GGA-PBEsol gives Hf2NbSn (Cmcm) an average DOS within approximately ±0.2 eV of the Fermi level of 0.792 states/eV per atom, a G<sub>H</sub> of 52.35 GPa, a Young's modulus E in the Hill approximation of 138.9 GPa, a VRH Poisson's ratio of 0.327, a polycrystalline longitudinal sound velocity of 4.153 km s⁻¹ and an aggregate shear-wave velocity V<sub>S</sub> of 2.105 km s⁻¹.

r²SCAN gives BaMnNiAs2 (I-4m2) (spins up-up-down) (remark: doubtful) an energy difference ΔE with respect to the FM-initialised solution of 20.57 meV per Mn atom.

r2SCAN+D3(BJ)-ATM predicts that C<sub>13</sub>H<sub>10</sub>N<sub>4</sub>O<sub>5</sub> (C2) (biaxial ε<sub>∥</sub> = +3%, (010) plane) (remark: doubtful) has a hole effective mass (harmonic mean over directions) of 5.476 mₑ.

MGGAC predicts that the Y-Ga compound YGa<sub>2</sub> (P6/mmm) has a calculated E<sub>g</sub> of 0.0 eV. When it is measured, the band gap is 0 eV (C32, a metal, no gap).

BEEF-vdW predicts that Lu<sub>6</sub>AsS<sub>4</sub> (Cmcm) (remark: doubtful: it includes the strain energy of another functional's geometry) has a formation enthalpy of -1.5 eV/atom.

PBEsol+DMFT predicts that the Ir-Ni compound Ir<sub>7</sub>Ni (Fm-3m) has a largest lasting magnetic moment of any d shell in the paramagnetic regime of 0.321 μB, a highest instantaneous on-site magnetic moment of the d electrons of 1.036 μB and a mass enhancement m*/m of 1.191.

LDA (VWN) predicts that the Np-Al compound NpAl<sub>3</sub> (Pm-3m) (remark: not the ground state) has a net magnetic moment μ of 1.0 μB per atom.

r²SCAN predicts that the Ta-Nb-Ni compound TaNb<sub>3</sub>Ni<sub>8</sub> (P3m1) (biaxial ε<sub>∥</sub> = -0.5%, (10-10) plane) has an average DOS within approximately ±0.4 eV of the Fermi level of 1.267 states/eV per atom, a strain energy per atom of 0.839 meV atom⁻¹ and a mean in-plane stress σ<sub>∥</sub> (positive = tensile) of -1.959 GPa.

r²SCAN predicts that alpha-SrSiO<sub>3</sub> (-1.2% axial strain in the [010] direction) has a lattice parameter along the a axis of 12.39 Å, a lattice parameter b of 7.072 Å, a unit-cell parameter c of 10.96 Å, a crystallographic density D<sub>x</sub> of 3.655 g cm⁻³, an average nearest-neighbour interatomic distance of 1.782 Å and a shortest bond length from Sr to its first coordination sphere of 2.442 Å. In the lab, SrSiO3 (C2/c) shows a = 12.305, b = 7.129, c = 10.861 Å (single crystal, single-crystal diffraction, on the paper's own axes). In the lab, unstrained SrSiO3 (monoclinic, C2/c) shows a density of 3.65 g/cm³.

r²SCAN predicts that W2Ru5Ni (Amm2) (+2% biaxial strain in the (001) plane) has a mean in-plane stress σ<sub>∥</sub> (positive = tensile) of 11.15 GPa.

r2SCAN-L predicts that the Ni-Pt-Cu compound NiPt<sub>2</sub>Cu<sub>5</sub> (Pmmm) has a calculated E<sub>g</sub> of 0.0 eV.

r²SCAN gives Ba2IrAl (R3m) a second-order elastic constant C<sub>13</sub> of 5.25 GPa, a second-order elastic constant C<sub>33</sub> of 24.59 GPa, a second-order elastic constant C<sub>44</sub> of 1.26 GPa, a VRH Poisson's ratio of 0.383, a polycrystalline longitudinal sound velocity of 2.198 km s⁻¹ and an aggregate shear-wave velocity V<sub>S</sub> of 0.958 km s⁻¹.

r²SCAN gives Al<sub>2</sub>Ni<sub>4</sub>IrRuC (P4/mmm) (+3.6% axial strain in the [110] direction) an average lateral strain of -1.323 %.

rSCAN gives CuBC<sub>4</sub>N<sub>4</sub> (P-43m) (biaxial ε<sub>∥</sub> = -2%, (110) plane) a calculated E<sub>g</sub> of 3.4 eV.

HSE06+D3 predicts that C<sub>3</sub>H<sub>4</sub>I<sub>2</sub>O<sub>2</sub> (P2<sub>1</sub>/c) (under 1.5 GPa pressure) has a lattice parameter along the a axis of 12.51 Å, a lattice parameter b of 6.345 Å, a unit-cell parameter c of 8.418 Å, a crystallographic density D<sub>x</sub> of 3.312 g cm⁻³, an average nearest-neighbour interatomic distance of 1.289 Å and a shortest bond length from I to its first coordination sphere of 2.123 Å.

GGA-PBEsol predicts that the zirconium chromium aluminum carbide Zr<sub>3</sub>CrAl<sub>2</sub>C<sub>2</sub> (P3m1) has a formation enthalpy of -0.5 eV/atom.